Calculated properties

B2NP [No. 156] ([11-20], [1-100] shear strain component = +3.6%) was studied in GGA-PBEsol, where its arithmetic mean of the Voigt and Reuss shear moduli equals 186.2 GPa, its aggregate Young's modulus Y (VRH) equals 435.0 GPa, its total energy per atom referenced to zero strain equals 6.540 meV atom⁻¹, its shear stress component equals 6.607 GPa, its ν (Hill average) equals 0.168 and its polycrystalline longitudinal elastic wave velocity vl equals 12.11 km s⁻¹.
β-CsCl was studied in DFT-LDA, where its arithmetic mean of the Voigt and Reuss shear moduli equals 7.49 GPa, its aggregate Young's modulus Y (VRH) equals 19.93 GPa, its elastic constant C11 equals 47.02 GPa, its elastic constant C12 equals 5.83 GPa and its elastic constant C44 equals 3.19 GPa. Experimentally, CsCl (cubic, Pm-3m) has a shear modulus of 10 GPa (polycrystal, 293 K) and a Young's modulus of 25 GPa (polycrystal, 293 K).
Within PET-OMAD-S (machine-learned potential), the Ag-Pt compound AgPt [No. 123] is found to have an arithmetic mean of the Voigt and Reuss shear moduli of 57.24 GPa, an aggregate Young's modulus Y (VRH) of 155.3 GPa, a highest Gamma-point phonon wavenumber of the calculated cell of 196.3 1/cm, a ν (Hill average) of 0.357, a polycrystalline longitudinal elastic wave velocity vl of 4.003 km s⁻¹ and an aggregate shear-wave velocity VS of 1.887 km s⁻¹.
potassium lithium sulfide (KLiS) [No. 129] was studied in GGA-PBEsol, where its arithmetic mean of the Voigt and Reuss shear moduli equals 19.12 GPa, its aggregate Young's modulus Y (VRH) equals 47.45 GPa, its elastic constant C11 equals 61.88 GPa, its elastic constant C12 equals 12.31 GPa, its elastic constant C13 equals 20.37 GPa and its elastic constant C33 equals 45.75 GPa.
Within PET-OMAD-S (machine-learned potential), zirconium tin sulfide (ZrSnS4) [No. 82] is found to have an arithmetic mean of the Voigt and Reuss shear moduli of 6.20 GPa, an aggregate Young's modulus Y (VRH) of 15.69 GPa, an elastic constant C11 of 17.77 GPa, an elastic constant C12 of 2.94 GPa, an elastic constant C13 of 11.52 GPa and an elastic constant C33 of 21.24 GPa.
Nb2SiAs [P63/mmc] was studied in PET-OMAD-S (machine-learned potential), where its arithmetic mean of the Voigt and Reuss shear moduli equals 72.24 GPa, its aggregate Young's modulus Y (VRH) equals 186.6 GPa, its elastic constant C11 equals 206.8 GPa, its elastic constant C12 equals 103.3 GPa, its elastic constant C13 equals 128.4 GPa and its elastic constant C33 equals 214.0 GPa.
ilmenite NaSbO3 [R-3] was studied in GGA-PBEsol, where its arithmetic mean of the Voigt and Reuss shear moduli equals 37.41 GPa, its aggregate Young's modulus Y (VRH) equals 96.80 GPa, its elastic constant C11 equals 206.6 GPa, its elastic constant C12 equals 93.93 GPa and its elastic constant C13 equals 26.89 GPa.
Within PET-OMAD-S (machine-learned potential), the Ag-Mo compound AgMo3 [No. 123] is found to have an arithmetic mean of the Voigt and Reuss shear moduli of 56.31 GPa, an aggregate Young's modulus Y (VRH) of 154.4 GPa, an elastic constant C11 of 257.1 GPa, an elastic constant C12 of 181.7 GPa, an elastic constant C13 of 180.9 GPa and an elastic constant C33 of 208.0 GPa.
Within GGA-PBEsol, ScAlN2 [P3m1] (-1.5% biaxial strain in the (0001) plane) is found to have an arithmetic mean of the Voigt and Reuss shear moduli of 64.02 GPa, an aggregate Young's modulus Y (VRH) of 171.1 GPa, an elastic constant C11 of 281.6 GPa, an elastic constant C12 of 130.4 GPa and an elastic constant C13 of 134.0 GPa.
the Nb-Mo compound NbMo [No. 123] (m/n superlattice, m = 3, n = 3) was studied in MACE-MPA-0 (machine-learned potential), where its arithmetic mean of the Voigt and Reuss shear moduli equals 60.89 GPa, its aggregate Young's modulus Y (VRH) equals 168.9 GPa, its ν (Hill average) equals 0.387, its polycrystalline longitudinal elastic wave velocity vl equals 5.963 km s⁻¹, its aggregate shear-wave velocity VS equals 2.563 km s⁻¹ and its Debye temperature from elastic wave velocities equals 335.9 K. As measured, Nb0.5Mo0.5 (alloy, bcc, Im-3m) has a Debye temperature of 380 K (calorimetric).
Within GGA-PBEsol, antifluorite Li2O is found to have an arithmetic mean of the Voigt and Reuss shear moduli of 71.21 GPa, an aggregate Young's modulus Y (VRH) of 166.3 GPa, an elastic constant C11 of 209.5 GPa, an elastic constant C12 of 20.36 GPa, an elastic constant C44 of 58.83 GPa and a ν (Hill average) of 0.168. Experimentally, it has a Young's modulus of 140 GPa (ceramic), a C11 of 202 GPa (300 K, inelastic neutron scattering), a C12 of 25 GPa and a C44 of 59 GPa (300 K, inelastic neutron scattering).
In3P2As [No. 119] was studied in GFN1-xTB (tight binding), where its arithmetic mean of the Voigt and Reuss shear moduli equals 20.99 GPa, its aggregate Young's modulus Y (VRH) equals 56.63 GPa, its elastic constant C11 equals 95.59 GPa, its elastic constant C12 equals 38.72 GPa, its elastic constant C13 equals 52.68 GPa and its elastic constant C33 equals 82.64 GPa.
scheelite SrWO4 was studied in PET-OMAD-S (machine-learned potential), where its arithmetic mean of the Voigt and Reuss shear moduli equals 30.29 GPa, its aggregate Young's modulus Y (VRH) equals 79.33 GPa, its elastic constant C11 equals 116.5 GPa, its elastic constant C12 equals 63.94 GPa, its elastic constant C13 equals 42.62 GPa and its elastic constant C33 equals 100.6 GPa.
Within PET-OMAD-S (machine-learned potential), the Ba-Mg-Bi compound BaMg2Bi2 [No. 12] is found to have an arithmetic mean of the Voigt and Reuss shear moduli of 19.89 GPa, an aggregate Young's modulus Y (VRH) of 49.40 GPa, a ν (Hill average) of 0.242, a polycrystalline longitudinal elastic wave velocity vl of 3.119 km s⁻¹, an aggregate shear-wave velocity VS of 1.819 km s⁻¹ and a Debye temperature from elastic wave velocities of 186.6 K.
Within PET-OMAD-S (machine-learned potential), zirconium niobium carbide (ZrNb3C4) [No. 221] is found to have an arithmetic mean of the Voigt and Reuss shear moduli of 150.4 GPa, an aggregate Young's modulus Y (VRH) of 378.4 GPa, a highest Gamma-point phonon wavenumber of the calculated cell of 640.1 1/cm, an energy relative to the composition-weighted average of ZrC and NbC in their Fm-3m forms of -16.43 meV atom⁻¹, a ν (Hill average) of 0.258 and a polycrystalline longitudinal elastic wave velocity vl of 7.782 km s⁻¹.
Within PET-OMAD-S (machine-learned potential), niobium ruthenium silicide (NbRuSi) [No. 216] is found to have an arithmetic mean of the Voigt and Reuss shear moduli of 37.05 GPa, an aggregate Young's modulus Y (VRH) of 104.3 GPa, an elastic constant C11 of 231.4 GPa, an elastic constant C12 of 166.9 GPa, an elastic constant C44 of 40.67 GPa and a ν (Hill average) of 0.408.